Computed values

Compound; Space group; Case; Theory; Remark; Result; expt.
YScO3; P63/mmc, No. 194; under 3 GPa pressure; PET-OMat-S+D3(BJ) (machine-learned potential); -; volume 13.7 Å³/atom; -
MgCu2Si2O6; R-3, No. 148; -; MACE-MPA-0 (machine-learned potential); without LO-TO splitting; top optical phonon 967 cm-1; -
Mn2Fe; P-3m1, No. 164; -; rVV10; doubtful; "density of states within about 0.2 eV of the Fermi level 1.847 states/eV per atom; mean Fermi velocity 2.751 10⁵ m/s"; -
galena (lead sulfide); Fm-3m, No. 225; -; B3PW91; -; calculated band gap 1.35 eV; band gap 0.41 eV (cubic, 298 K)
Ta2SnS4Se2; -; atomically thin sheet; r2SCAN; -; work function 5.35 eV; -
SnInAg6; Pmm2, No. 25; -; PBEsol; -; density of states within about 0.2 eV of the Fermi level 0.311 states/eV per atom; -
MgGa2P2; P63/mmc; -; PBE; -; lowest optical phonon at the zone centre (negative if imaginary) 53.34 cm⁻¹; -
cubic perovskite cesium tin fluoride; -; -; PBEsol; -; "Poisson's ratio (Hill average) 0.334; longitudinal speed of sound in a polycrystal 3.821 km/s; transverse speed of sound in a polycrystal 1.906 km/s; elastic Debye temperature 231.2 K"; -
Cr3ZrN4; Cmmm, No. 65; under 9 GPa pressure; r2SCAN; -; "density of states within about 0.2 eV of the Fermi level 0.177 states/eV per atom; spin polarisation near the Fermi level -17.93 %; largest spin moment on one atom 2.791 μB"; -
B3PAsSb; P3m1, No. 156; -; GLLB-SC; -; mean electron mass 0.31 m_e; -
zinc-blende SiGe; -; -; r2SCAN; -; "longitudinal speed of sound in a polycrystal 6.598 km/s; transverse speed of sound in a polycrystal 4.016 km/s; elastic Debye temperature 475.8 K"; -
InGaS2; P63mc; on the lattice of InGaSe2; r²SCAN+rVV10; -; lowest optical phonon at the zone centre (negative if imaginary) 13.40 cm⁻¹; -
Al2In3ScN6; Cm, No. 8; -; PET-OMAD-S (machine-learned potential); -; "shear modulus (Hill average) 60.95 GPa; Young's modulus (Hill average) 161.1 GPa"; -
BaCa3O; Pm-3m, No. 221; -; PBEsol; -; lowest optical phonon at the zone centre (negative if imaginary) -174.9 cm⁻¹; -
Cr2AsBr2I; Pmm2, No. 25; -; rev-vdW-DF2; -; energy of formation -0.42 eV/atom; -
V6BC3; Amm2, No. 38; -; r²SCAN+rVV10+SOC; -; density of states within about 0.2 eV of the Fermi level 0.471 states/eV per atom; -
NbTa2N3; P-6, No. 174; -; MACE-MPA-0 (machine-learned potential); -; bulk modulus 362 GPa; -
SnCa2GeF8; P4mm, No. 99; -; HSE06; -; calculated band gap 4.80 eV; -
B8 magnesium telluride; -; +1% equibiaxial strain in (10-10); SevenNet-l3i5+D3(BJ) (machine-learned potential); -; "energy relative to the unstrained cell 1.252 meV/atom; mean in-plane stress, positive in tension 0.780 GPa"; -
SnGa4SiO10; Amm2, No. 38; -; r2SCAN; -; volume 10.9 Å³/atom; -
cesium calcium hydride (CsCaH3); Pm-3m, No. 221; +2% equibiaxial strain in (111); r²SCAN+D4; -; static permittivity 8.5; -
In2NiCuAg4; Pmm2, No. 25; -; PW91; doubtful: it includes the strain energy of another functional's geometry; energy of formation 0.03 eV/atom; -
ZnCd2Te3; Imm2, No. 44; -3% equibiaxial strain in (010); bond-order (force field); without LO-TO splitting; top optical phonon 243 cm-1; -
Zn3MgSe4; P3m1, No. 156; +1.5% equibiaxial strain in (0001); PBE; -; "lattice constant a 4.152 Å; lattice constant c 13.31 Å; density 4.484 g/cm³; mean distance to the nearest neighbour 2.500 Å; shortest distance from Se to its first shell of neighbours 2.482 Å; longest distance from Se to its first shell of neighbours 2.604 Å"; -
Zr2TiHfO8; I-42m, No. 121; biaxially strained by +3% in the (100) plane, cell otherwise fixed; PET-OMAD-S+D3(BJ) (machine-learned potential); -; "energy relative to the unstrained cell 25.70 meV/atom; mean in-plane stress, positive in tension 11.84 GPa"; -
Hg2CaAs2; I4/mmm, No. 139; -; LDA; doubtful: it relaxed to a cell whose proportions differ from the given one's by over 8%; volume 22.8 Å³/atom; -
GaInPSb; Pmm2, No. 25; -2.4% equibiaxial strain in (001); PBEsol; -; lowest optical phonon at the zone centre (negative if imaginary) 45.10 cm⁻¹; -
NiRuPd2Ge2; P-6m2, No. 187; -; MACE-MPA-0 (machine-learned potential); -; volume 14.1 Å³/atom; -
cubic SnTiO3; Pm-3m; -; HSE06; -; calculated smallest direct gap 2.046 eV; -
Cs2NaAlF6; Fm-3m; -; PBE0@PBE; -; calculated smallest direct gap 10.12 eV; -
Ga4SeS3; P3m1, No. 156; ε_[1-100] = +1.2%, uniaxial; PBE+D3(BJ); -; volume 22.6 Å³/atom; -
bulk Janus 3R-MoSSe; -; -; PBE0@PBE; -; calculated band gap 1.76 eV; MoSSe (P3m1): optical gap 1.68 eV (film, 1 layer, photoluminescence)